DFT results

At the PBEsol level, CuS (C2/m) shows a density of states within about 0.2 eV of the Fermi energy of 0.403 states/eV per atom and a ⟨vF⟩ of 4.879 10⁵ m/s.
At the PBEsol level, Ge2SSeTe2 (P2) shows a median photon energy of the optical transitions of 3.398 eV.
At the TM level, CrRh2Pb (I4/mmm) (-1% (001) biaxial strain) shows a net magnetic moment μ of 0.0 μB/atom.
According to HSE06, YTeS (Cm) has a theoretical direct band gap of 1.876 eV.
According to PBEsol, Sr5TaSb3O15 (P3m1) has a theoretical Eg of 1.2 eV.
According to SevenNet-l3i5 (machine-learned potential), InAl3As3Sb (Amm2) has a lowest Γ-point phonon frequency excluding acoustic modes (imaginary reported as negative) of 52.43 cm⁻¹.
According to SevenNet-0 (machine-learned potential), VNi (I41/amd) (remark: without LO-TO splitting) has a highest optical phonon frequency at Γ of 202 cm⁻¹.
According to PET-OMAD-S (machine-learned potential), Lu3In3Se2S4 (P1) has a bulk elastic modulus of 36 GPa.
According to PBEsol, hexagonal TaB2 has a bulk elastic modulus of 320 GPa. When it is measured, the bulk modulus is 336.3 GPa (AlB2-type hexagonal, powder, equation of state from high-pressure X-ray diffraction).
At the HSE06 level, ScInGe (Cmcm) shows a theoretical Eg of 0.0 eV.
At the MS-B86bl level, Co3Ni2Cu2 (R3m) (at 6 GPa) shows a density of states within about 0.2 eV of the Fermi energy of 0.733 states/eV per atom, a spin polarization around the Fermi energy of -59.73 % and a maximum local spin moment of 1.806 Bohr magnetons.
At the r2SCAN level, RbAlS2 (P42/m) shows a me* of 0.46 m_0.
According to TPSS, Ge2H6O2S (Cmcm) (-2.25% [010] uniaxial strain) (remark: doubtful) has a directional harmonic mean hole mass ⟨1/mh*⟩⁻¹ of 1.604 m_0.
According to rVV10, BiAs7S12 (Pm) ((010) biaxial strain, ε∥ = +1.6%, ε⊥ = 0) has an energy relative to the unstrained structure of 1.808 meV per atom and a mean in-plane stress σ∥ (positive = tensile) of 0.736 GPa.
At the HSE06 level, BaPdO3 (P63mc) (on the lattice of CaPdO3) shows a theoretical direct band gap of 3.658 eV.
At the vdW-DF-cx level, MgZnSSe (P2/m) (pressurized to 6 GPa) shows a density of states within about 0.2 eV of the Fermi energy of 0.169 states/eV per atom.
At the PBEsol level, Ti2Au2AlGa (P-4m2) shows a lowest Γ-point phonon frequency excluding acoustic modes (imaginary reported as negative) of 97.18 cm⁻¹.
According to rigid-ion Morse (force field), MgZn2O3 (I-4m2) has an average volume per atom of 12 Å3/atom.
According to PBEsol+U, MnNF (Pmn21) (pressurized to 4 GPa) has a net magnetic moment μ of 0.0 μB/atom.
According to PBEsol, Ba3CaW2O6F8 (P1) has an average volume per atom of 15 Å3/atom.
At the PET-OMAD-S (machine-learned potential) level, AgInZnGeTe4 (I-4) (remark: without LO-TO splitting) shows a highest optical phonon frequency at Γ of 174 cm⁻¹.
At the PBEsol level, NbMo2O8 (C2/m) shows an average distance from the Nb site to its 6 nearest neighbors of 1.976 Å.
At the HSEsol level, Mn6GaGe (P4/mmm) (-1% (100) biaxial strain) shows a theoretical Eg of 0.0 eV.
According to PBEsol, Mg2LiCd3Cu2 (C222) has a density of states within about 0.2 eV of the Fermi energy of 0.237 states/eV per atom.